Simulation summary

When InGaS2 (R3m) (on the lattice of InGaSe2) is calculated with MACE-MPA-0+D3(BJ) (machine-learned potential), the elastic stiffness c44 is 10.23 GPa and the Poisson's ratio (Voigt–Reuss–Hill average) is 0.141. In experiments on unstrained GeTe (Fm-3m), the volume is 27.16 Å³/atom (diffraction). When alpha-germanium monotelluride (+1% isotropic strain within the (0001) plane) is calculated with DFT-PBE, the average volume per atom is 29.0 Å³/atom. We ran DFT-PBEsol on L12 Fe3Al (Pm-3m) and found that its lowest optical phonon frequency at Γ (imaginary shown as negative) is 227.9 1/cm. We ran MACE-MPA-0 (machine-learned potential) on ScInO3 (R-3, rhombohedral) and found that its elastic stiffness c44 is 42.64 GPa, its Poisson's ratio (Voigt–Reuss–Hill average) is 0.295, its longitudinal wave speed cL in a polycrystal is 6.218 km/s, its S-wave velocity of the polycrystalline material is 3.355 km/s and its ΘD (elastic) is 468.1 K. We ran vdW-DF-cx on InAgTe2 (P-42_1m, tetragonal) (+4.5% isotropic strain within the (100) plane) (remark: doubtful) and found that its density of states N(E) averaged over approximately EF ± 0.2 eV is 0.285 states/eV per atom. When BaCdBiF (P4/nmm, tetragonal) (+1% [001] uniaxial strain) is calculated with DFT (r2SCAN) (remark: without LO-TO splitting), the highest Γ-point phonon frequency is 213 1/cm. Measurements on unstrained KNiF3 (cubic, Pm-3m) find an ordered moment of 2.2 μB (for Ni, 4.2 K). When perovskite potassium nickel trifluoride (+2.4% [110] uniaxial strain) is calculated with PBE+U, the maximum site-projected spin moment is 1.821 μ_B. We ran DFT-PBE on TiTaNb5Ru7 (Amm2, orthorhombic) (+1% [100] uniaxial strain) and found that its cell parameter a is 3.110 Å, its b is 4.442 Å, its c is 32.23 Å, its density ρ is 10.45 g cm⁻³, its avg. NN distance rNN is 2.664 Å and its shortest Ru–neighbor distance in the first coordination shell is 2.570 Å. We ran PW91 on LuBa2Cu3O6 (P4/mmm, tetragonal) ([001] axis strained by +2.4%, remaining dimensions unchanged) and found that its strain-induced change in total energy is 2.935 meV per atom and its σ (uniaxial, tension positive) is 2.478 GPa. Experimentally, Ge3N4 (phase not stated) has a formation enthalpy of -65.3 kJ/mol (298 K). We ran revTPSS on cubic spinel germanium(IV) nitride (remark: doubtful: it includes the strain energy of another functional's geometry) and found that its ΔEf is 0.00 eV atom⁻¹. When YScAlN3 (P3m1, trigonal) is calculated with GW (G₀W₀@PBE), the calculated bandgap is 1.00 eV. When GaTaC2 (P63mc) is calculated with hybrid DFT (HSE06), the calculated minimum direct band gap is 1.945 eV. We ran MACE-MPA-0 (machine-learned potential) on LaPdBiSb (P4/nmm, tetragonal) and found that its elastic stiffness c11 is 102.9 GPa, its elastic stiffness c12 is 50.04 GPa, its elastic stiffness c13 is 43.74 GPa, its elastic stiffness c33 is 78.30 GPa and its elastic stiffness c44 is -6.05 GPa. When beryllium (P6_3/mmc, hexagonal) (+1.6% isotropic strain within the (0001) plane) is calculated with optB86b-vdW, the density of states N(E) averaged over approximately EF ± 0.2 eV is 0.070 states/eV per atom and the average of the two in-plane principal stresses (tension taken as positive) is 4.880 GPa. We ran DFT (r2SCAN) on Mg3Zn2Cd3Se8 (Pm, monoclinic) and found that its density ρ is 4.635 g cm⁻³, its avg. NN distance rNN is 2.529 Å, its cell parameter a is 7.300 Å, its b is 4.199 Å, its c is 13.71 Å and its β (conventional cell) is 90.04 deg. We ran RPBE on a sheet of InTeI (+1.5% uniaxial strain along a shortest lattice vector) and found that its strain-induced change in total energy is 0.770 meV per atom and its uniaxial membrane stress (negative in compression) is 0.277 N/m. We ran DFT (r2SCAN) on sodium germanate (Cmc2_1, orthorhombic) (remark: doubtful: it includes the strain energy of another functional's geometry) and found that its ΔEf is -1.97 eV atom⁻¹. We ran DFT-PBEsol on In2NiF4 (I4/mmm) (remark: not the ground state) and found that its calculated bandgap is 0.42 eV. When ScSbO4 (Cmmm) (+3.6% shear strain between [001] and [010]) is calculated with DFT-PBE, the ε(0) is 15.3. We ran optB88-vdW on Ga4TeSeS2 (P3m1, trigonal) and found that its directional harmonic mean hole mass ⟨1/mh*⟩⁻¹ is 0.255 m0. We ran PBE+D3(BJ) on Na4PNF2 (P3m1, trigonal) and found that its density of states N(E) averaged over approximately EF ± 0.2 eV is 0.192 states/eV per atom. When Sr2HfLaO6 (Fm-3m) is calculated with DFT (r2SCAN), the density of states N(E) averaged over approximately EF ± 0.2 eV is 0.710 states/eV per atom. When Mg3B2O6 (Pnnm) is measured, the volume is 9.29 Å³/atom (diffraction). We ran DFT-PBE on Mg3B2O6 (Pnnm, orthorhombic) and found that its average volume per atom is 9.5 Å³/atom. We ran DFT (LDA) on Y2Sc4InN7 (Cm, monoclinic) ([100] axis strained by -2.25%, remaining dimensions unchanged) and found that its directional harmonic mean hole mass ⟨1/mh*⟩⁻¹ is 0.512 m0, its strain-induced change in total energy is 7.806 meV per atom and its σ (uniaxial, tension positive) is -9.350 GPa. We ran DFT (LDA) on Mg2Sc2AlGaO8 (Pm, monoclinic) (remark: doubtful) and found that its directional harmonic mean hole mass ⟨1/mh*⟩⁻¹ is 2.086 m0. When α-lanthanum dicarbide ([001] axis strained by +1.6%, remaining dimensions unchanged) is calculated with WC, the lowest optical phonon frequency at Γ (imaginary shown as negative) is 299.8 1/cm. When InAlO3 (R32, rhombohedral) is calculated with DFT-PBE (remark: without LO-TO splitting), the highest Γ-point phonon frequency is 651 1/cm. When a sheet of AsI3 (+1% biaxial strain in its plane) is calculated with HSE06@PBE, the VBM depth below vacuum is 6.56 eV. When tungsten disulphide (P-3m1, trigonal) is calculated with DFT (r2SCAN) (remark: doubtful: it includes the strain energy of another functional's geometry), the energy relative to the 2H phase is 327.6 meV per atom. When thallium bismuth sulfide (R-3m, rhombohedral) (+1.5% biaxial strain parallel to (0001), zero out-of-plane strain) is calculated with DFT-PBE, the lowest optical phonon frequency at Γ (imaginary shown as negative) is 35.54 1/cm. We ran PET-MAD-S 1.6 (machine-learned potential) on HfTa2VSi4 (Pmm2, orthorhombic) (remark: doubtful: it relaxed to a cell whose proportions differ from the given one's by over 8%) and found that its lowest optical phonon frequency at Γ (imaginary shown as negative) is -58.85 1/cm. When Pb2TiSnO6 (Pmm2, orthorhombic) (+1.5% biaxial strain parallel to (010), zero out-of-plane strain) is calculated with DFT-PBE, the electron effective mass m* is 0.63 m0.